Simulation summary

When YZn (Pm-3m) is measured, the volume is 22.56 Å³/atom (diffraction). r²SCAN predicts that CsCl-type YZn has a volume of 22.7 Å3/atom.
r2SCAN+D4 gives C32 F48 Pt3 S16 Sn1 (P-1, #2) (no spin) a volume of 14.6 Å3/atom.
In experiments on Ca3 Li1 O6 Os1 (R-3c), the volume is 12.17 Å³/atom (290 K, diffraction). r²SCAN gives Ca3 Li1 O6 Os1 (R-3c, #167) a volume of 12.1 Å3/atom.
r2SCAN+rVV10 predicts that Hf2 Ho1 Na1 O6 (Imm2, #44) has a volume of 12.6 Å3/atom.
r²SCAN predicts that Pd2AgAu (R3m) has a volume of 16.1 Å3/atom.
Measurements on La2Sn5 (Cmmm) find a volume of 27.70 Å³/atom (293 K, diffraction). r²SCAN gives La2Sn5 (Cmmm) a volume of 28.5 Å3/atom.
GGA-PBEsol predicts that W7Mo (R-3m) has a volume of 15.7 Å3/atom.
r²SCAN gives Mg1 O48 Ru15 Y16 (P-1, #2) a volume of 11.4 Å3/atom.